Computed values

With PBE, we obtain for WAs (P6_3mc, hexagonal) an a of 3.019 angstrom, a unit-cell edge length c of 8.872 angstrom, a theoretical density of 12.27 g cm⁻³, a mean NN distance of 2.560 angstrom and a shortest interatomic contact of 2.560 angstrom. With PBE, we obtain for SnSi (I-4m2, tetragonal) an a of 5.359 angstrom, a unit-cell edge length c of 3.043 angstrom, a theoretical density of 5.579 g cm⁻³, a mean NN distance of 2.785 angstrom and a shortest interatomic contact of 2.785 angstrom. Calculations on Se on the As site (Se(As)) (8-fold site) in CsRbSiAs2 (Ima2, orthorhombic) (1/12 substitution) with PBEsol yield an a of 6.405 angstrom, a unit-cell edge length b of 14.08 angstrom, a unit-cell edge length c of 7.397 angstrom, an average bond length at the dopant site (2 nearest neighbors) of 2.512 angstrom and a relative change in mean atomic volume of -0.069 %. Calculations on AlB2-type yttrium diboride (P6/mmm, hexagonal) with PBEsol yield an a of 3.274 angstrom and a unit-cell edge length c of 3.821 angstrom. Experimentally, YB2 (P6/mmm) has a = 3.29, c = 3.835 Å (AlB2 type). Calculations on Ga on the Pb site (Ga(Pb)) in alpha-lead monoxide (1/16 substitution) with rev-vdW-DF2 yield an a of 4.010 angstrom, a unit-cell edge length c of 5.002 angstrom, an average bond length at the dopant site (4 nearest neighbors) of 2.019 angstrom and a relative change in mean atomic volume of -1.831 %. Calculations on In3Ga2P3As2 (Cm, monoclinic) with PBE yield an a of 13.76 angstrom, a unit-cell edge length b of 4.146 angstrom and a unit-cell edge length c of 10.18 angstrom. Calculations on 4H-Ge (P63/mmc) with r2SCAN yield an a of 4.004 angstrom, a unit-cell edge length c of 13.14 angstrom, a theoretical density of 5.289 g cm⁻³, a mean NN distance of 2.452 angstrom and a smallest separation between two non-hydrogen atoms of 2.450 angstrom. Experiment gives Ge (P63/mmc) a = 3.99, c = 13.107 Å (4-layer polytype, powder X-ray diffraction refinement). Experiment gives Ge (Fd-3m) a density of 5.4 g/cm³ (printed as specific gravity). With PBE+D3(BJ), we obtain for HfNb3S8 (P-3m1) an a of 6.771 angstrom, a unit-cell edge length c of 5.727 angstrom, a theoretical density of 5.213 g cm⁻³, a mean NN distance of 2.477 angstrom and a mean layer spacing of 5.727 angstrom. With PBEsol, we obtain for Cu substituting for Co in RuCoPtNi (P4mm) (12.5% Cu) an a of 2.626 angstrom, a unit-cell edge length c of 7.152 angstrom, an average bond length at the dopant site (12 nearest neighbors) of 2.607 angstrom and a relative change in mean atomic volume of 0.274 %. With PBE, we obtain for BaNi2As2 (C2/m, monoclinic) an a of 12.45 angstrom, a unit-cell edge length b of 4.169 angstrom, a unit-cell edge length c of 4.182 angstrom, a theoretical density of 6.553 g cm⁻³, a mean NN distance of 2.571 angstrom and a cell angle beta (conventional cell) of 109.2 °. With PBEsol, we obtain for Zr3Mn2Ga6 (Pmmn, orthorhombic) an a of 5.337 angstrom, a unit-cell edge length b of 8.647 angstrom and a unit-cell edge length c of 7.626 angstrom. Calculations on As on the P site (As(P)) (site 2 of 2) in anti-bixbyite magnesium phosphide (1/16 substitution) with PBE yield an a of 12.08 angstrom, an average bond length at the dopant site (6 nearest neighbors) of 2.651 angstrom and a relative change in mean atomic volume of 0.618 %. Calculations on Cl on the Se site (Cl(Se)) (next to 4 Mg and 2 Zn) in MgZnSe2 (P4/mmm, tetragonal) (1/16 substitution) with PBE yield an a of 3.838 angstrom, a unit-cell edge length c of 5.491 angstrom, an average bond length at the dopant site (6 nearest neighbors) of 2.813 angstrom and a relative change in mean atomic volume of 0.276 %. With r2SCAN, we obtain for Zr2TaNbN4 (Pmm2, orthorhombic) an a of 3.065 angstrom, a unit-cell edge length b of 5.533 angstrom and a unit-cell edge length c of 5.331 angstrom. With PBE, we obtain for Te substituting for Br in AuBr (Fddd) (under +2% of biaxial strain in the (110) plane, 1 in 16) an a of 9.254 angstrom, a unit-cell edge length b of 10.14 angstrom, a unit-cell edge length c of 11.09 angstrom, an average bond length at the dopant site (2 nearest neighbors) of 2.535 angstrom and a relative change in mean atomic volume of 0.394 %. With PBEsol, we obtain for VPd3Ni2Si3 (Amm2, orthorhombic) an a of 3.598 angstrom, a unit-cell edge length b of 10.38 angstrom, a unit-cell edge length c of 6.239 angstrom, a theoretical density of 8.152 g cm⁻³, a mean NN distance of 2.381 angstrom and an average distance from Si to its 9 nearest neighbors of 2.473 angstrom.